First-principles data

Formula, Space group, System, Functional, Remark, Result, experiment
TiAgAl2, #187, -, PET-OMat-S (machine-learned potential), -, lowest optical phonon frequency at Γ (imaginary shown as negative) 91.20 cm-1, -
Cu3Au-type PtCu3, -, +0.75% (111) biaxial strain, DFT-LDA, -, "near-Fermi-level density of states (DOS, window half-width ≈ 0.2 eV) 0.460 states/eV per atom; average electron speed at the Fermi level 5.210 10⁵ m/s", -
CaNi2P2, #139, -, GGA-PBEsol, -, elastic stiffness constant C33 237.3 GPa; elastic stiffness constant C44 95.85 GPa; Poisson's ratio νH in the Hill approximation 0.242; polycrystalline longitudinal sound velocity 6.756 km/s; shear sound speed (polycrystalline) 3.939 km/s; θD^el 541.8 K, -
fergusonite LaNbO4, C2/c, -, GGA-PBEsol, -, a 7.238 angstrom; b lattice parameter 11.41 angstrom; c lattice constant 5.151 angstrom; volumetric mass density 6.043 g/cm^3; avg. NN distance rNN 1.974 angstrom; lattice parameter β (conventional cell) 130.1 °, "a = 7.358, b = 11.538, c = 5.213 Å (single crystal, single-crystal X-ray diffraction, on the paper's own axes), density = 5.906 g/cm³ (monoclinic, powder, X-ray density, XRD unit cell)"
brucite MgH2O2, P-3m1, -0.5% uniaxial strain along [11-20], PBE+D3(BJ), -, bulk modulus B0 58 GPa, unstrained MgH2O2 (P-3m1): bulk modulus = 42 GPa (quasi-hydrostatic compression)
wurtzite GaN, P63mc, at 12 GPa, PBEsol+D3(BJ), -, atomic volume 11.1 Å³ per atom, GaN (P63mc) at ambient pressure: volume = 11.52 Å³/atom (diffraction)
zinc-blende ZnS, #216, [110] axis strained uniaxially by +2%, r²SCAN, -, me* 0.19 mₑ, "unstrained ZnS (cubic, F-43m): electron mass = 0.34 m_e"
AlBN2, #160, -, PET-MAD-S 1.6 (machine-learned potential), -, atomic volume 8.2 Å³ per atom, -
CdSe, #225, -, r²SCAN, -, atomic volume 23.0 Å³ per atom, CdSe (P63mc): volume = 28.05 Å³/atom (diffraction)
Ti2MoRu, #123, -, r²SCAN, -, "near-Fermi-level density of states (DOS, window half-width ≈ 0.2 eV) 0.771 states/eV per atom; average electron speed at the Fermi level 4.968 10⁵ m/s; Hill shear modulus 79.94 GPa; isotropic Young's modulus in the Voigt–Reuss–Hill (VRH) scheme 212.1 GPa; elastic stiffness constant C11 338.6 GPa; elastic stiffness constant C12 154.5 GPa", -
AuAg2Sn, #187, -, MACE-MPA-0 (machine-learned potential), -, bulk modulus B0 66 GPa, -
AlHfCN, #160, -, MACE-MPA-0 (machine-learned potential), without LO-TO splitting, maximum zone-center phonon frequency (no LO-TO splitting) 645 cm-1, -
B2 NiZn, -, -, GGA-PBEsol, -, atomic volume 11.5 Å³ per atom, volume = 12.30 Å³/atom (diffraction)
Ga2AlSbAs2, #119, -, rSCAN, -, harmonic average of the effective mass of holes over crystal directions 0.132 mₑ, -
L12 LaPd3, #221, -, AM05, without LO-TO splitting, maximum zone-center phonon frequency (no LO-TO splitting) 160 cm-1, -
B11 ZrAg, P4/nmm, +1.2% uniaxial strain along [110], LDA (VWN), -, calculated band gap 0.00 eV, -